Computed values

DFT (LDA) predicts that sphalerite zinc selenide has a volume of 22.3 Å³ per atom. Experiment gives it a volume of 22.76 Å³/atom (diffraction).
DFT-PBEsol predicts that Mg7La intermetallic (P4/mmm, no. 123) (+2% biaxial strain in the (001) plane) has a volume of 25.0 Å³ per atom.